Simulation summary

compound & space group & case & functional & volume [Å³ per atom] & measured \\
\hline
Rh$_3$Cu$_6$In$_2$Sn & C2/m & - & HISS & 14 & - \\
Ca$_3$Ta$_2$O$_8$ & R$\bar{3}$m & - & DFT-PBEsol & 14 & - \\
Hf$_6$VMoSi$_4$ & C2/m & - & MS0 & 17 & - \\
SnGe$_5$Se$_5$Te & P3m1 & - & DFT-PBEsol & 23 & - \\
HfTiCN & R3m & at 7.5 GPa & PET-OMat-S (machine-learned potential) & 11 & - \\
TiGe$_2$ & P6$_2$22 & - & DFT-PBEsol & 15 & TiGe2 (Fddd): volume 15.97 Å³/atom (diffraction) \\
V5NbC2N4 & Amm2 & - & DFT-r2SCAN & 10 & - \\
MgPtSi & P4/nmm & - & DFT-PBEsol & 17 & - \\
Ba$_2$SnPb$_3$O$_6$ & P1 & - & MACE-MPA-0 (machine-learned potential) & 23 & - \\
BeCdSn2SbAs3 & Cm & -1.2% biaxial strain in the (001) plane & DFT-PBEsol & 26 & - \\
ZrNbCN & Pmma & - & PET-OMat-S (machine-learned potential) & 12 & - \\
W$_3$Fe$_5$ & P4/mmm & - & MACE-MPA-0 (machine-learned potential) & 13 & - \\
MgCd$_5$S$_4$Se$_2$ & Cm & - & DFT-PBEsol & 25 & - \\
Mg$_2$GaSi & C2 & - & DFT-PBEsol & 19 & - \\
Zr$_4$InB$_2$S & P$\bar{6}$m2 & - & DFT-PBEsol & 18 & - \\
half-Heusler HfPtGe & - & +1.6% biaxial strain in the (111) plane & PET-OMAD-S (machine-learned potential) & 19 & - \\